DFT results

Compound; Space group; Case; measured; Functional; Remark; Result
KCr(C2O4)2·2H2O; No. 12; -; volume = 11.79 Å³/atom (298 K, diffraction); r2SCAN+U; -; volume 11.7 Å³ per atom
KNbSn3; No. 221; -; -; DFT-r2SCAN; -; "density 5.09 g/cm³; cohesive energy 3.44 eV/atom; states at Fermi level 0.459 per eV per atom"
Cs3Zn2CoF9; No. 166; -; -; r2SCAN+U; -; "density 5.09 g/cm³; energy above competing phases 8 meV/atom"
Rb3Mo2Cl9; No. 160; -; -; DFT-r2SCAN; -; "density 3.30 g/cm³; cohesive energy 3.52 eV/atom"
Fe2B; No. 70; -; Fe2B (I4/mcm): band gap = 0 eV (a metal, no gap); DFT-PBE; -; calculated band gap 0.00 eV
LiTlSnF6; P312; -; -; r2SCAN+rVV10; -; magnetic moment 0.00 μB per atom
OsPTe; No. 14; non-spin-polarized; -; DFT-PBE; -; calculated least direct gap 1.47 eV
ScPd2; No. 139; -; -; DFT-r2SCAN; -; magnetic moment 0.00 μB per atom
Hf2Fe3Sb2; No. 160; -; -; DFT-PBE; -; volume 16.5 Å³ per atom
Li12Ba4La; No. 25; -; -; DFT-r2SCAN; -; formation energy 0.05 eV per atom
LiCo6Ge6; No. 191; -; -; DFT-r2SCAN; -; formation energy -0.11 eV per atom
Ba2ReO4; I4/mmm; -; -; DFT-HSE06; -; volume 15.5 Å³ per atom
TiCCl4F4; No. 2; -; -; DFT-r2SCAN; -; calculated least direct gap 3.45 eV
Y2Co3Al; No. 194; double counting: fixed, kelvin: 600; -; PBEsol+DMFT at 600 K with a fixed double counting, paramagnetic; -; "paramagnet's gap by DMFT 0.0 eV; mass enhancement by DMFT 1.7; electronic heat capacity coefficient γ by DMFT, per formula unit 34.5 mJ/(mol K²); paramagnet's largest lasting local moment along one axis by DMFT 0.5 μB; largest instantaneous local moment along one axis by DMFT 1.53 μB"
Be2(BH4)F3; No. 4; orbitals: B Be F H; -; r2SCAN+rVV10; -; "share of F s at the bottom of a free layer's empty states 13 %; share of F p at the bottom of a free layer's empty states 1 %; share of H s at the bottom of a free layer's empty states 9 %"
Ba8PdTe5O24; No. 160; -; -; DFT-r2SCAN; -; lead of parallel spins over the best other order -91 meV per magnetic atom
BaLaAlO4; No. 107; -; -; DFT-r2SCAN; -; formation energy -3.33 eV per atom
V4MoC4; No. 87; -; -; DFT-r2SCAN; -; formation energy -0.52 eV per atom
La5Sn3Br; P63/mcm; -; -; DFT-PBE; -; "largest atomic moment 0.22 μB; magnetisation 0.07 T; size of the spin polarisation at Fermi level 25 %; lead of parallel spins over the best other order 7 meV per magnetic atom"
K3TaTe4; No. 217; -; -; DFT-r2SCAN; -; "density 4.25 g/cm³; cohesive energy 3.41 eV/atom"
LiAgAs2S4; No. 1; -; -; HSE06, on r2SCAN's cells; -; HSE06 gap's slope with pressure -134.0 meV per GPa
Ca3Mg5Si4O16; No. 6; -; -; DFT-r2SCAN; -; formation energy -3.17 eV per atom
Ra2PbSn2S5; No. 2; -; -; DFT-HSE06; -; calculated band gap 2.06 eV
Zr5Pt3O; P63/mcm; -; -; DFT-r2SCAN; -; "density 11.18 g/cm³; energy above competing phases 1 meV/atom; cohesive energy 6.84 eV/atom; states at Fermi level 0.73 per eV per atom"
Eu2ZnO2Cl4; P-4m2; -; -; DFT-r2SCAN; the magnetic order is undecided; magnetic moment 1.33 μB per atom
BaIr2Si2; No. 139; -; -; DFT-r2SCAN; -; "density 9.35 g/cm³; energy above competing phases 57 meV/atom; cohesive energy 6.03 eV/atom; states at Fermi level 0.20 per eV per atom"
Mg(IO3)2; P-3; -; -; HSE06+D3; -; magnetic moment 0.00 μB per atom
Rb2CuFeCl6; No. 166; -; -; r2SCAN+rVV10; -; calculated band gap 0.19 eV
Ti2Ta4Ni2Si; No. 140; -; -; DFT-r2SCAN; -; "density 11.55 g/cm³; cohesive energy 6.51 eV/atom; states at Fermi level 0.73 per eV per atom"
Gd2BeO4; Pnma; -; -; DFT-r2SCAN; -; volume 13.3 Å³ per atom
GaGeTe; R-3m; -; density = 5.3 g/cm³ (rhombohedral, directly measured, below X-ray density); DFT-PBE; -; "density 4.87 g/cm³; energy above competing phases 1 meV/atom; cohesive energy 3.17 eV/atom"
CoAlSi; No. 64; non-spin-polarized; -; DFT-r2SCAN; -; "density 4.76 g/cm³; cohesive energy 4.66 eV/atom; states at Fermi level 0.202 per eV per atom"